First-principles data

Compound & Space group & measured & Functional & Result \\
\hline
La3LuO4Cl4 & P4mm & - & hybrid DFT (HSE06) & computed smallest direct band-gap energy E$_{g}$,dir 5.87 eV; density 5.86 g/cm³; E$_{compound}$ − E$_{competing}$ phases 34 meV per atom \\
Mn$_{2}$VTe$_{3}$ & R3m & - & DFT (PBE) & atomic volume 23.4 Å^3/atom \\
KAg$_{3}$ZnS$_{3}$ & P-6c2 & - & hybrid DFT (HSE06) & computed electronic band gap 1.72 eV \\
hexagonal MnCoGe & P6$_{3}$/mmc & ordered moment 2.4 μB (hexagonal Ni2In-type, for Mn, NMR) & DFT (r2SCAN) & maximum magnetic moment on an individual atom 3.59 μB; abs(P(E$_{F}$)) 0.0 %; energy gain of the FM state over the most stable alternative spin configuration 17.6 meV per magnetic atom \\
Li$_{3}$Cu$_{2}$O$_{4}$ & C2/m & - & DFT (r2SCAN) & density 4.05 g/cm³; E$_{compound}$ − E$_{competing}$ phases 4 meV per atom; E$_{coh}$ 4.08 eV atom⁻¹ \\
Ta$_{4}$B$_{3}$C & Cmcm & - & DFT (PBE) & density 14.00 g/cm³; E$_{compound}$ − E$_{competing}$ phases 22 meV per atom; E$_{coh}$ 8.14 eV atom⁻¹; density of states at the Fermi level 0.35 per eV per atom \\
Li$_{2}$SiTeO$_{6}$ & P-31c & - & r2SCAN+rVV10 & computed electronic band gap 4.55 eV \\
Co$_{2}$WGa & Fm-3m & - & DFT (r2SCAN) & atomic volume 12.6 Å^3/atom \\
LuPtAs & P6$_{3}$/mmc & - & DFT (PBE) & net magnetization 0.00 μB per atom \\
InCrBr$_{3}$ & P2$_{1}$/c & - & r2SCAN+rVV10 & maximum magnetic moment on an individual atom 3.51 μB; spontaneous magnetization 0.00 T; energy gain of the FM state over the most stable alternative spin configuration -4 meV per magnetic atom \\
ThOS & P4/nmm & - & DFT (r2SCAN) & elastic shear modulus 68 GPa; Young's modulus 177 GPa \\
BaCo$_{2}$O$_{4}$ & C2 & - & r2SCAN+U & atomic volume 15.7 Å^3/atom \\